Computed values

HSE gives CoWTaTi (#216) a volume of 14.9 Å³ per atom.
MACE-MPA-0 (machine-learned potential) predicts that HfFeIr2Co2Ga2 (P-4m2) has a volume of 14.0 Å³ per atom.
LDA gives AlGaIn2Sb2As2 (#8) (4:4 superlattice) a volume of 28.1 Å³ per atom.
r²SCAN predicts that AlPd2 (#140) has a volume of 14.8 Å³ per atom.
When Co2Nb (Fd-3m) is measured, the volume is 12.95 Å³/atom (diffraction). GGA-PBEsol gives cubic Laves phase Co2Nb a volume of 12.2 Å³ per atom.
GGA-PBEsol predicts that Ta2ZrN (#129) has a volume of 15.1 Å³ per atom.
HSE predicts that Al2IrCoBe8 (#115) (2:2 superlattice) has a volume of 9.0 Å³ per atom.
GGA-PBEsol gives Fe2CoMn (#123) (3:3 superlattice) a volume of 10.8 Å³ per atom.
r²SCAN predicts that ordered Cd0.5Zn0.5S (#160) has a volume of 22.4 Å³ per atom.
GGA-PBEsol gives B2AsP (#115) (4:4 superlattice) a volume of 12.6 Å³ per atom.
GGA-PBEsol predicts that ZnPtO2 (#166) has a volume of 11.3 Å³ per atom.
r²SCAN predicts that Al2Ta3Zr3 (#155) has a volume of 19.2 Å³ per atom.